Q: What does Stillinger-Weber (force field) give for orthorhombic ordered Cd0.125Zn0.875Se0.25Te0.75 (space group Pmm2, #25) (+1.6% biaxial strain parallel to (010))?
A: The energy difference ΔE with respect to the unstrained lattice is 4.057 meV per atom and the mean in-plane normal stress in the tension-positive convention is 1.464 GPa.

Task: estimate the MGGAC result for tetragonal Ba2LaNbO6 (space group I4/m, #87) (under uniaxial strain of +0.8% in the [100] direction).
Answer: calculated bandgap energy 3.78 eV

Task: estimate the DFT-r2SCAN result for rhombohedral BaCu2Sn (space group R-3m, #166).
Answer: room-temperature resistivity 28.0 μΩ cm

Q: What does DFT-HSE06 give for trigonal Ga3P2As (space group P3m1, #156) (-1.5% biaxial strain parallel to (0001))?
A: The calculated E_g^dir is 2.298 eV.

Q: What does DFT (LDA) give for orthorhombic InAl2As3 (space group Pmn2_1, #31)?
A: The electron effective mass is 0.07 m_0.

Q: What does optB88-vdW give for trigonal TiPt2S3Se3 (space group P3m1, #156) (-1.5% biaxial strain parallel to (0001)) (remark: doubtful: the gap is so narrow that the bands may be crossed or inverted)?
A: The calculated E_g^dir is 0.271 eV.

Q: What does HSE12 give for Hf2ZrTaN4 (space group P3m1)?
A: The mean density of states in a window of roughly ±0.2 eV centred on E_F is 0.275 states/eV per atom.

Q: What does DFT-HSE06 give for cubic Ir2CuGa (space group Fm-3m, #225) (fixed Ir2CuAl cell)?
A: The mean density of states in a window of roughly ±0.2 eV centred on E_F is 0.479 states/eV per atom and the mean Fermi velocity ⟨v_F⟩ is 7.384 10⁵ m/s.

Task: estimate the DFT-PBEsol result for rhombohedral ordered MgAl0.5Ga1.5O4 (space group R-3m, #166) (applied [11-20]–[1-100] shear of +1.5%).
Answer: energy difference ΔE with respect to the unstrained lattice 0.673 meV per atom and σ_shear 1.408 GPa

Q: What does mBEEF give for thortveitite (Sc2Si2O7) (-1.5% biaxial strain parallel to (100))?
A: The mean atomic volume is 11.5 Å³/atom.
Experimentally, unstrained Sc2Si2O7 (C2/m) has a volume of 11.47 Å³/atom (diffraction).

Task: estimate the PET-MAD-S 1.6 (machine-learned potential) result for cubic Sn3Pb5 (space group P-43m, #215).
Answer: VRH shear modulus G 14.05 GPa, Hill Young's modulus E_H 37.30 GPa, highest zone-center phonon frequency of the computed cell 149.3 cm-1, mixing enthalpy (reference states: Sn and Pb, both in space group Fd-3m) 22.50 meV per atom, Poisson's ratio (Voigt–Reuss–Hill average) 0.328 and longitudinal sound speed in the polycrystalline material 2.720 km/s

Task: estimate the GW (G0W0@HSE06) result for cubic TiRhAs (space group F-43m, #216) (under uniaxial strain of -1% in the [111] direction).
Answer: calculated E_g^dir 2.196 eV